crystal; space group; experimental value; functional; remark; result
ZrNi₂Si₂; I4/mmm; -; r2SCAN; -; "density 6.48 g/cm³; ΔE vs. competing phases -43 meV atom⁻¹; cohesive energy Ec 5.71 eV atom⁻¹; N(EF) 0.51 per eV per atom"
Li₂PdH₂; I4/mmm; -; r2SCAN; -; "lowest plasma frequency ωp along any direction 0.92 eV; maximum directional plasma frequency ωp,max 3.97 eV; square root of the Fermi-surface average of v_F² 7.89 10⁵ m/s; ρλ 37.4 10⁻¹⁶ Ω m²; best-axis ρλ product 25.6 10⁻¹⁶ Ω m²; worst-axis ρλ product 468.3 10⁻¹⁶ Ω m²"
LaYAu; Pnma; -; r2SCAN; -; ΔHf -0.64 eV atom⁻¹
thallium bismuth sulfide; R3m; -; optB86b-vdW; -; density 7.29 g/cm³
NaIrSnH6; F-43m; -; r2SCAN; -; cell volume per atom 10.9 A^3/atom
LiAl₂Se₃I; Cm; -; r²SCAN+rVV10, for one domain at 0 K; -; magnitude of the longitudinal piezoelectric coefficient d33 along c 0.3 pC/N
SmVO4; I41/amd; -; r2SCAN; 4f levels left out; calculated E_gap 3.36 eV
FrGeCl3; Cmc21; -; HSE06; -; calculated smallest valence-to-conduction band separation at the same k-point 2.54 eV
LuGaH; Cmcm; -; r²SCAN+rVV10; -; ΔHf -0.69 eV atom⁻¹
indium(I) bromide; I4₁/amd; InBr (orthorhombic, Cmcm): formation enthalpy = -176 kJ/mol; HSE06+D3; -; ΔHf -0.68 eV atom⁻¹
gallium(III) sulfide; C2/m; Ga2S3 (Cc): highest zone-centre phonon = 407 cm⁻¹ (powder, Raman scattering); r²SCAN+rVV10; without LO-TO splitting; ω_max(Γ) 400 cm-1
BiTiSbO₆; P3̄1c; -; HSE06; -; "calculated smallest valence-to-conduction band separation at the same k-point 3.03 eV; density 6.74 g/cm³"
ZnGa₅Se₆; P3̄m1; -; r²SCAN+D4; -; mean conduction-band effective mass parallel to the layers 0.14 m_e
ScTeCl; Pmmn; -; r²SCAN, of the electrons alone, at long wavelengths; -; "n_max − n_min 1.022; refraction index 2.641"
potassium tetrafluoroborate; F4̄3m; KBF4 (Pnma): volume = 13.97 Å³/atom (diffraction); r²SCAN+rVV10; -; cell volume per atom 16.1 A^3/atom
Li₂MgH₄; Cmmm; -; r²SCAN+rVV10; -; cell volume per atom 10.0 A^3/atom